Crystal, Space group, measured, Theory, Arithmetic mean of the phonon frequencies [cm-1], Debye temperature θD from the average phonon frequency [K], Largest phonon DOS gap [cm-1], ZPE [meV atom⁻¹], Specific heat cv at 298 K [J/g·K]
BaMn2Bi2, No. 139, "Debye temperature = 165 K (ThCr2Si2-type tetragonal, single crystal, calorimetric, relaxation calorimetry)", r2SCAN+rVV10, 102, 196, 36, 19.0, 0.183
Ba2Cu2GaF12, P-1, -, r²SCAN, 256, 491, 30, 47.6, 0.522